DFT results

formula  space group  case  functional  V/N [Å^3/atom]  experiment
CCl2F2  Fdd2  at 1.5 GPa  rVV10  17  -
tetragonal NaLi2BrI2  I4/mmm  at 2 GPa  MS1  25  -
monoclinic Li2CrOCl5  Cm  -  hybrid DFT (HSE06)  23  -
TaV2N3  P4/mmm  -  MACE-MPA-0 (machine-learned potential)  11  -
cubic K2HfTeO6  Fm-3m  +1.2% uniaxial strain along [001]  r2SCAN-L  13  -
pyrite-type SnO2  Pa-3  -  rVV10  12  SnO2 (P42/mnm): volume = 11.91 Å³/atom (diffraction)
rhombohedral HgZnSSe  R3m  -1.5% biaxial strain in the (0001) plane  DFT-PBEsol  23  -
rhombohedral TiF2  R3m  -  vdW-DF3-opt2  12  TiF2 (Fm-3m): volume = 11.42 Å³/atom (diffraction)